Computed values

Formula	Space group	Method	Elastic shear modulus [GPa]	E [GPa]	expt.
rhombohedral Np₂Ru₃Ge	R3̄m, #166	r²SCAN	47	127	-
orthorhombic CaMnSnO₄	Imma, #74	r2SCAN+U	35	97	-
Ba3In2O5ClF	I4mm	r²SCAN	24	64	-
Ti3Zn3N	Fd-3m	r²SCAN	101	247	-
Pr3CuSi3	Imm2	GGA-PBEsol	44	112	-
monoclinic Li₂PbO₃	C2/c, #15	r²SCAN	42	109	-
tetragonal Ta₄NiGa	I422, #97	r²SCAN	89	235	-
tetragonal CuInGeSe₄	I4̄, #82	r²SCAN	23	57	-
trigonal In₂Te	P3̄m1, #164	r2SCAN+rVV10	18	44	-
Sc4V23PdGe24	C2	r²SCAN	100	242	-
tetragonal YZr₂Ga	P4/mmm, #123	r²SCAN	42	108	-
rhombohedral Sb₂Te₃	-	r2SCAN+D4	19	46	shear modulus = 18 GPa (polycrystal, 300 K, resonant ultrasound), Young's modulus = 45 GPa (polycrystal, 300 K, resonant ultrasound)